Within MS2, Mo$_2$S$_3$Te (space group P3m1) (+1.5% [0001] uniaxial strain, lateral dimensions fixed) is found to have a calculated lowest direct band-gap energy E$_{dir}$ of 0.910 eV.
CeLaTa2Se2 (space group P4mm) was studied in SevenNet-l3i5 (machine-learned potential), where its E$_f$ equals -0.64 eV atom⁻¹.
Within r2SCAN meta-GGA, Sn$_2$S$_3$Se (space group Imm2) (under biaxial strain of +1.5% in the (001) plane, other dimensions fixed) is found to have a strain energy per atom of 3.113 meV atom⁻¹ and a ⟨σ$_∥$⟩ (tension positive) of 1.394 GPa.
Within mBJ, Ge2ZrTiO6 (space group P4mm) is found to have a CBM effective mass of 1.37 mₑ.
In$_4$PAs$_3$ (space group R3m) was studied in GFN1-xTB (tight binding), where its lowest optical phonon frequency at Γ (imaginary shown as negative) equals 10.79 cm-1.
Ru$_4$SbP (space group P4mm) was studied in PET-OMat-S (machine-learned potential), where its isotropic shear modulus μ (Hill approximation) equals 58.70 GPa, its Young's modulus E in the Hill approximation equals 159.7 GPa, its single-crystal elastic constant C11 equals 281.3 GPa, its single-crystal elastic constant C12 equals 121.5 GPa, its single-crystal elastic constant C13 equals 143.5 GPa and its single-crystal elastic constant C33 equals 358.7 GPa.
Within DFT (PBEsol), Th$_2$N$_2$BrCl (space group P2$_1$/m) is found to have a cell volume per atom of 19.6 Å³/atom.
Within DFT (PBE), B2 TiCo (remark: doubtful) is found to have an incompressibility of 178 GPa. When TiCo (Pm-3m) is measured, the bulk modulus is 154 GPa.
Within DFT (PBE), Mg$_2$LaNbO$_6$ (space group C2/m) (remark: doubtful) is found to have a hole effective mass (harmonic mean over directions) of 1.849 mₑ.
Within r2SCAN meta-GGA, L10 iron palladium (space group P4/mmm) (without spin polarization) is found to have an electronic density of states near the Fermi level (within about 0.4 eV) of 2.042 states/eV per atom.
CeRhIn$_5$ (space group P4/mmm) (-2.4% (001) biaxial strain) was studied in DFT (PBE), where its lattice constant a equals 4.599 Å, its lattice constant c equals 7.721 Å, its density ρ equals 8.306 g/cm³, its mean NN distance equals 2.898 Å, its shortest In–X distance (X in the first shell) equals 2.756 Å and its distance from In to its farthest first-shell neighbor equals 3.282 Å. In the lab, unstrained CeRhIn5 (tetragonal, P4/mmm) shows a = 4.656, c = 7.542 Å.
In3GaSbAs3 (space group Pmm2) (+1% biaxial strain in the (001) plane) was studied in r2SCAN meta-GGA, where its strain energy per atom equals 1.369 meV atom⁻¹ and its ⟨σ$_∥$⟩ (tension positive) equals 0.798 GPa.
Within DFT (PBEsol), Hg$_2$SSe (space group R3m) is found to have a density ρ of 7.808 g/cm³, a mean NN distance of 2.575 Å, a lattice constant a of 4.251 Å, a lattice constant c of 20.88 Å and an average distance from the Hg site to its 4 nearest neighbors of 2.607 Å.
Within MACE-MPA-0 (machine-learned potential), ScNbS$_4$ (space group I-4) is found to have a lowest optical phonon frequency at Γ (imaginary shown as negative) of 73.79 cm-1.
CP$_2$ (space group Pa-3) was studied in PBE+D3(BJ), where its E$_f$ equals 1.34 eV atom⁻¹.
Within GW (G₀W₀@PBE), Sc$_2$InN$_3$ (space group P-3m1) (+2% [0001] uniaxial strain, lateral dimensions fixed) is found to have a calculated lowest direct band-gap energy E$_{dir}$ of 3.105 eV.
Within GLLB-SC, GePSe$_3$ (space group P2$_1$/c) is found to have a CBM effective mass of 0.79 mₑ.
RuCu4Al10 (space group R-3m) was studied in DFT (PBEsol), where its electronic density of states near the Fermi level (within about 0.4 eV) equals 0.341 states/eV per atom.
TiNb (space group Pmm2) was studied in DFT (PBEsol), where its cell volume per atom equals 17.1 Å³/atom.
Within DFT-LDA, Au$_2$PdIn (space group P4/mmm) (-1% (001) biaxial strain) is found to have an electronic density of states near the Fermi level (within about 0.2 eV) of 0.404 states/eV per atom, an average Fermi velocity of 7.369 10⁵ m/s and a ⟨σ$_∥$⟩ (tension positive) of -0.645 GPa.
InGa$_2$AlAs$_4$ (space group Cm) was studied in DFT-LDA, where its cell volume per atom equals 23.8 Å³/atom.
lithium zinc phosphate (space group I-4) (uniaxial strain ∥ [001]: -1%) was studied in HSE06@PBE, where its calculated lowest direct band-gap energy E$_{dir}$ equals 7.124 eV.
Within SevenNet-0 (machine-learned potential), HfZr$_2$TiO$_8$ (space group C222) (+2.4% (001) biaxial strain) is found to have a cell volume per atom of 14.2 Å³/atom.
Within PBE+D3(BJ), AlBP2 (space group P-6m2) is found to have a cell volume per atom of 19.5 Å³/atom.
Ga$_2$AlSb$_2$As (space group P3m1) was studied in PET-OMat-S (machine-learned potential) (remark: without LO-TO splitting), where its highest-frequency Γ mode without LO–TO splitting equals 307 cm-1.
nickel monoaluminide (space group R-3m) (+4.5% (0001) biaxial strain) was studied in DFT (PBE), where its cell volume per atom equals 13.5 Å³/atom. Experiment gives unstrained NiAl (Pm-3m) a volume of 11.96 Å³/atom (diffraction).
Within DFT (PBEsol), a sheet of MoPtSe2Te2 is found to have an E$_f$ of -0.23 eV atom⁻¹.
Ta$_2$MoRu$_3$Si$_3$ (space group Amm2) was studied in DFT (PBEsol), where its E$_f$ equals -0.58 eV atom⁻¹.
Within PBE+D3(BJ), antimony sulfide (space group C2/m) is found to have a density ρ of 4.736 g/cm³, a mean NN distance of 2.514 Å, a lattice constant a of 14.01 Å, a lattice constant b of 3.797 Å, a lattice constant c of 9.003 Å and a cell angle beta (conventional cell) of 95.66 deg. Experimentally, Sb2S3 (black, Pnma) has a density of 4.64 g/cm³ (298 K).
A sheet of MgFeClBr3 (+4% uniaxial strain in its plane, at right angles to a shortest lattice vector) was studied in DFT (PBEsol), where its lattice constant a equals 3.639 Å, its lattice constant b equals 6.688 Å, its mean NN distance equals 2.551 Å, its out-of-plane distance between the outermost atoms equals 2.971 Å, its shortest Fe–X distance (X in the first shell) equals 2.538 Å and its distance from Fe to its farthest first-shell neighbor equals 2.622 Å.
Within DFT (PBE), HgMgSe$_2$ (space group P3m1) (P = 1 GPa) is found to have a cell volume per atom of 28.2 Å³/atom.
Within SevenNet-0 (machine-learned potential), MgBeO2 (space group P3m1) is found to have a single-crystal elastic constant C44 of 42.14 GPa, a Poisson's ratio (Hill) of 0.337, a polycrystalline longitudinal sound velocity of 8.446 km/s, a transverse wave speed c$_T$ in a polycrystalline solid of 4.190 km/s and a Debye characteristic temperature from elastic data of 660.2 K.